Simulation summary

Within LDA, LuAuSi (P63/mmc) (remark: doubtful: it includes the strain energy of another functional's geometry) is found to have a formation energy per atom of -0.79 eV per atom.
LiNbRhTl (F-43m) was studied in PET-OMat-S (machine-learned potential), where its formation energy per atom equals -0.15 eV per atom.
CaSr4 (R-3m) was studied in PET-OMAD-S (machine-learned potential), where its formation energy per atom equals 0.01 eV per atom.
MgK2ZnH5F (I4mm) was studied in r2SCAN, where its formation energy per atom equals -0.74 eV per atom.
MoRh2 (P63/mmc) was studied in r2SCAN, where its formation energy per atom equals -0.05 eV per atom.
Cs2CuCl (Cmcm) was studied in PBEsol, where its formation energy per atom equals -0.80 eV per atom.
Within AM05, Mn2Fe4Al3Sn3 (Imm2) (remark: doubtful: it includes the strain energy of another functional's geometry) is found to have a formation energy per atom of -0.06 eV per atom.
Ni2CuAl (I4/mmm) was studied in LDA, where its formation energy per atom equals -0.43 eV per atom. In experiments on Ni2CuAl (alloy, Pm-3m), the formation enthalpy is -155.6 kJ/mol (high-temperature direct reaction calorimetry).
Zn3Se2Te (Imm2) was studied in AM05 (remark: doubtful: it includes the strain energy of another functional's geometry), where its formation energy per atom equals -0.57 eV per atom.
Within r2SCAN+rVV10, NiPdIn4 (P4/mmm) is found to have a formation energy per atom of -0.33 eV per atom.
Within AM05, V3Si (P4/mmm) is found to have a formation energy per atom of -0.38 eV per atom. In the lab, V3Si (Pm-3n) shows a formation enthalpy of -150.62 kJ/mol (298 K).
AgAu4Sn (F-43m) was studied in PBEsol, where its formation energy per atom equals 0.04 eV per atom.
Within HSE06, CuSiAsTe (R3m) is found to have a formation energy per atom of -0.06 eV per atom.
Within PET-MAD-S 1.6 (machine-learned potential), BaGe2F6 (Immm) is found to have a formation energy per atom of -2.69 eV per atom.
Nb3MoRu2 (P4/mmm) was studied in MACE-MPA-0 (machine-learned potential), where its formation energy per atom equals -0.20 eV per atom.
Within r2SCAN+D4, CdHgZn2TeSe3 (Cm) (remark: doubtful: it includes the strain energy of another functional's geometry) is found to have a formation energy per atom of -0.58 eV per atom.
Within HSE06, TaTi3C4 (Cmmm) is found to have a formation energy per atom of -1.01 eV per atom.
MgHg2SSe2 (Immm) was studied in r2SCAN, where its formation energy per atom equals -0.53 eV per atom.
Within N12, MgZn5Te6 (Pmm2) is found to have a formation energy per atom of -0.44 eV per atom.
Mg4PdTl (I422) was studied in revTPSS (remark: doubtful: it includes the strain energy of another functional's geometry), where its formation energy per atom equals -0.19 eV per atom.
Within HSE06, Sc3PdGa2 (P4/mmm) (remark: doubtful: it includes the strain energy of another functional's geometry) is found to have a formation energy per atom of -0.80 eV per atom.
TaNb6Ag (Pm-3) was studied in HSE06, where its formation energy per atom equals 0.11 eV per atom.
Within LAK, CaLu2AlO (P4/mmm) is found to have a formation energy per atom of -1.37 eV per atom.
Ca3SrNb2O9 (P-3m1) was studied in r2SCAN+rVV10, where its formation energy per atom equals -3.08 eV per atom.
Within r2SCAN, TaRh (P21/m) is found to have a formation energy per atom of -0.50 eV per atom.
Within LDA, RbLuTe2 (P63/mmc) is found to have a formation energy per atom of -1.33 eV per atom.
Within mBEEF, LaAu2Ge2 (I4/mmm) (remark: doubtful: it includes the strain energy of another functional's geometry) is found to have a formation energy per atom of -0.75 eV per atom.
Within WC, BaAg2Ge2 (I4/mmm) is found to have a formation energy per atom of -0.38 eV per atom.
Within PBEsol, NaCdTeI (R3m) is found to have a formation energy per atom of -0.76 eV per atom.
HfRh2Ga (I4/mmm) was studied in PBEsol, where its formation energy per atom equals -0.92 eV per atom.
Within r2SCAN, CoCuPt8 (Cmmm) is found to have a formation energy per atom of -0.06 eV per atom.
Within r2SCAN, AgIn4AlSe8 (P-42m) is found to have a formation energy per atom of -0.70 eV per atom.